Calculations on CeNaCs₂Cl₆ [Fm-3m, #225] with hybrid DFT (HSE06) (remark: doubtful) yield a computed largest eigenvalue gap in the neighborhood of the Fermi level of 4.807 eV. Experimentally, CeNaCs2Cl6 (Fm-3m) has an optical gap of 3.52 eV (nanostructure, UV-vis absorption).